Simulation summary

## Co2BaF6 in P-31m
r2SCAN+U results
remark: without LO-TO splitting
highest optical phonon frequency at Γ: 448 cm⁻¹

## L12 Zn3Mn
r2SCAN results
remark: without LO-TO splitting
highest optical phonon frequency at Γ: 237 cm⁻¹

## MnCa2GeO6 in P21/c
r2SCAN+U results
remark: without LO-TO splitting
highest optical phonon frequency at Γ: 776 cm⁻¹

## BaCrP2O8 in C2/m
r2SCAN+U results
remark: without LO-TO splitting
highest optical phonon frequency at Γ: 1154 cm⁻¹

## NaOsO3 in Pnma
r2SCAN results
remark: without LO-TO splitting
highest optical phonon frequency at Γ: 810 cm⁻¹

## VEuO4 in I41/amd
r2SCAN results
remark: without LO-TO splitting
highest optical phonon frequency at Γ: 894 cm⁻¹
observed: highest zone-centre phonon = 871 cm⁻¹ (Raman)

## double perovskite IrCeSr2O6
r2SCAN results
remark: without LO-TO splitting
highest optical phonon frequency at Γ: 703 cm⁻¹

## Ag3SbSe4 in I-42m
r2SCAN+rVV10 results
remark: has imaginary modes; without LO-TO splitting
highest optical phonon frequency at Γ: 228 cm⁻¹